{"formula": "β-tellurium trioxide", "case": "under uniaxial strain of -0.8% in the [0001] direction", "xc": "r²SCAN+D3(BJ)", "volume [Å³/atom]": 11.3, "experiment": "unstrained TeO3 (R-3c): volume 11.35 Å³/atom (diffraction)"}
{"formula": "AcLuS3 (actinium lutetium sulfide)", "sg": "Cmcm", "xc": "r²SCAN+rVV10", "volume [Å³/atom]": 24.5}
{"formula": "Ti-Ta-In compound Ti2TaIn", "sg": "P4/mmm", "xc": "GGA-PBEsol", "volume [Å³/atom]": 17.8}
{"formula": "FeRuPt4", "sg": "Cmmm", "xc": "HSE", "remark": "doubtful", "volume [Å³/atom]": 14.5}
{"formula": "Ru4Zn2GaGe (ruthenium zinc gallium germanide)", "sg": "P4/mmm", "xc": "optB88-vdW", "volume [Å³/atom]": 13.8}
{"formula": "Ba-Ca-Pd-Zn compound BaCaPd4Zn4", "sg": "Cmmm", "xc": "HSEsol", "volume [Å³/atom]": 19.6}
{"formula": "dicobalt carbide", "sg": "Pnnm", "case": "under uniaxial strain of -2.4% in the [100] direction", "xc": "MACE-MPA-0 (machine-learned potential)", "volume [Å³/atom]": 9.1, "experiment": "unstrained Co2C (Pnnm): volume 9.38 Å³/atom (diffraction)"}
{"formula": "Cs2POF5", "sg": "I4mm", "xc": "SevenNet-l3i5 (machine-learned potential)", "volume [Å³/atom]": 20.5}